Simulation summary

[LAK] La3RuAl2O9 in P4/mmm (remark: doubtful): total magnetic moment per atom = 0.07 μB/atom
[DFT-PBE] BaSrTi2O6 in P4/mmm, +1.2% biaxial strain in the (100) plane: strain-induced change in total energy = 3.310 meV/atom, half-trace of the in-plane stress tensor (compression negative) = 3.626 GPa
[DFT (LDA)] MoReS2Se2 in P3m1: enthalpy of formation = -0.61 eV atom⁻¹
[PBE+D3(BJ)] VTaSe4 in P-6m2, spins ferromagnetic: density of electronic states g(E) within roughly 0.4 eV on either side of the Fermi level = 0.533 states/eV per atom, spin polarization P close to the Fermi level = -12.43 %, largest atomic spin magnetic moment = 0.926 μB
[RPBE] cubic SrTiO3: Hill-averaged shear modulus GH = 103.1 GPa, aggregate Young's modulus Y (VRH) = 251.8 GPa, C11 = 282.4 GPa, C12 = 85.02 GPa, C44 = 106.1 GPa [experimental value: shear modulus = 112.8 GPa (pulse-echo ultrasonics at ambient conditions), Young's modulus = 285 GPa, C11 = 318.1 GPa (cubic, single crystal), C12 = 100.64 GPa (cubic, single crystal, 298 K), C44 = 127 GPa (cubic)]
[DFT-PBE] Sn2Ge2Se3Te3 in Cm, on the lattice of Pb2Ge2Se3Te3: density of electronic states g(E) within roughly 0.2 eV on either side of the Fermi level = 0.476 states/eV per atom
[HSE06@PBE] MgZnSe2 in P3m1: calculated minimum vertical band gap = 2.740 eV
[DFT-r2SCAN] Ta2Nb4O15 in Cm: enthalpy of formation = -2.95 eV atom⁻¹
[B3PW91] MoSeTe in P63mc, +1% biaxial strain in the (0001) plane: calculated energy gap = 1.39 eV
[DFT-r2SCAN] Mg2GeSiO6 in R3, -0.5% biaxial strain in the (0001) plane: calculated minimum vertical band gap = 5.614 eV
[DFT-r2SCAN] Pt2GeSi in Pmc21, +1.5% biaxial strain in the (001) plane: cell parameter a = 3.716 Å, b = 6.142 Å, lattice constant c = 5.613 Å, density = 12.72 g cm⁻³, average nearest-neighbour interatomic distance = 2.432 Å, d_min(Pt–first shell) = 2.383 Å
[DFT-PBEsol] Y2HfTiO7 in Cm, -3% biaxial strain in the (010) plane: mh* (harmonic average over directions) = 1.384 mₑ